Simulation summary

crystal	space group	case	method	remark	result	observed
CaCdGeP2	P6_3mc	uniaxial strain ε = +2% along [11-20]	SevenNet-l3i5 (machine-learned potential)	-	atomic volume 24.0 Å^3/atom	-
B5AlN5P	P3m1	-	LDA	-	computed band gap 0.00 eV	-
sodium niobium bismuth oxide (Na2NbBiO6)	R-3	-	mBJ	-	computed minimum direct band gap 2.140 eV	-
intermetallic Ta3Co8Al	C2/m	-	PBEsol	-	density of states N(E) averaged over approximately EF ± 0.4 eV 0.636 states/eV per atom	-
niobium oxide (Nb2O5)	Pbam	uniaxial strain ε = -0.5% along [010]	revTPSS	-	hole eff. mass (directional harmonic avg.) 4.170 m0	-
ordered WSe0.75Te1.25	P3m1	-	LDA	doubtful: it includes the strain energy of another functional's geometry	ΔHf -0.25 eV per atom	-
BiSbO4	P2_1/c	biaxially strained by -1.5% in the (001) plane	PBE+D3(BJ)	-	hole eff. mass (directional harmonic avg.) 1.107 m0	-
InScMn2O6	P-3m1	spins ferromagnetic	optB88-vdW	-	magnetic moment 0.74 Bohr magnetons per atom	-
NaH	Fm-3m	-	HSE06@PBE	-	computed minimum direct band gap 5.815 eV	-
ordered NbS1.5Se0.5	P3m1	pressure: 1.5 GPa	PBE+D3(BJ)	-	atomic volume 18.8 Å^3/atom	-
BeCd3Zn3Se7	R3m	-	PET-OMAD-S (machine-learned potential)	-	elastic tensor component C44 19.62 GPa; ν (Hill average) 0.330; vL (polycrystal) 3.998 km s⁻¹; transverse acoustic velocity vT in polycrystalline form 2.013 km s⁻¹; Debye temperature ΘD from the average sound velocity 233.1 K	-
Ga3Al3P5As	P3m1	biaxially strained by +1% in the (0001) plane	HSE06@PBE	-	computed minimum direct band gap 2.059 eV	-
intermetallic Co7Sn4	P-6m2	-	PBE	-	density 9.100 g/cm3; average nearest-neighbor distance 2.496 Å; lattice parameter a 4.269 Å; length of lattice vector c 10.26 Å; average distance from the Co site to the atoms in its nearest-neighbour shell 2.712 Å	-
InGa4BN6	Cm	-	PBEsol	-	hole eff. mass (directional harmonic avg.) 0.477 m0	-
Ga2ScAlO6	R3	-	MACE-MPA-0 (machine-learned potential)	-	ΔHf -2.67 eV per atom	-
In3GaSb4	P-43m	-	PBE	doubtful; without LO-TO splitting	highest optical phonon frequency at Γ 176 1/cm	-
mercury gallium sulfide (HgGa2S4)	Ama2	biaxially strained by +2.4% in the (001) plane	r2SCAN	-	lattice parameter a 7.956 Å; length of lattice vector b 7.994 Å; length of lattice vector c 10.32 Å; density 4.740 g/cm3; average nearest-neighbor distance 2.310 Å; distance from sulfur to the closest atom in its first coordination shell 2.223 Å	unstrained HgGa2S4 (defect chalcopyrite, I-4): density 5 g/cm³
GeHf2N4	R3m	-	PBEsol	-	atomic volume 12.1 Å^3/atom	-
lanthanum telluride (LaTe2)	P6_3/mmc	-	PBE+D3(BJ)	doubtful	density of states N(E) averaged over approximately EF ± 0.4 eV 0.597 states/eV per atom	-
ordered Hf0.2Zr0.8O2	R-3m	pressure: 3 GPa	PBE	-	electron effective mass m* 0.87 m0	-
Nb2NPO	P2/m	-	PET-OMAD-S (machine-learned potential)	-	atomic volume 17.2 Å^3/atom	-
ordered Mg0.5Zn0.5O	P3m1	uniaxial strain ε = -1.5% along [11-20]	PET-OMAD-S (machine-learned potential)	-	E_strain 0.994 meV/atom; stress along the uniaxial loading direction (positive for tension) -1.826 GPa	-
ordered Ge2.5Sn0.5N4	Pm	-	PBE	-	electron effective mass m* 0.20 m0	-
CdBiS2Cl	Pnma	biaxially strained by -2% in the (100) plane	HSE06@PBE	-	computed minimum direct band gap 2.997 eV	-
SnZrS2Se2	P-3m1	-	PBE+D3(BJ)	-	density 5.134 g/cm3; average nearest-neighbor distance 2.636 Å; lattice parameter a 3.704 Å; length of lattice vector c 11.76 Å; ⟨d⟩ from the Sn site to its 6 NNs 2.593 Å	-
Cd2TiGeO6	R3	+2% (0001) biaxial strain, out-of-plane dimension fixed	PBE+U	-	computed band gap 1.98 eV	-
hexagonal Mg2Ni	P6_222	-	PW91	doubtful: it includes the strain energy of another functional's geometry	ΔHf -0.15 eV per atom	formation enthalpy -39.7 kJ/mol, or -0.137 eV per atom (by calorimetry)
lead tin molybdenum oxide (PbSnMoO6)	P312	-	PBE	-	hole eff. mass (directional harmonic avg.) 0.652 m0	-
ordered CuIn0.5Al0.5O2	P-3m1	-	SevenNet-0 (machine-learned potential)	-	elastic tensor component C44 17.09 GPa; ν (Hill average) 0.376; vL (polycrystal) 5.759 km s⁻¹; transverse acoustic velocity vT in polycrystalline form 2.568 km s⁻¹; Debye temperature ΘD from the average sound velocity 375.1 K	-
Na2FBr	R-3m	-	PBEsol	-	atomic volume 18.8 Å^3/atom	-
ordered NiGe0.25Si0.75	Amm2	biaxially strained by +1.5% in the (001) plane	r2SCAN	-	first-shell Ni bond distance (max.) 3.016 Å; strain perpendicular to the (001) plane -0.802 %	-
triple perovskite Ba3NiNb2O9	-	-	r2SCAN	-	largest local spin magnetic moment μ_spin 1.700 μ_B	ordered moment 1.81 μB (for Ni, 2 K, neutron powder diffraction)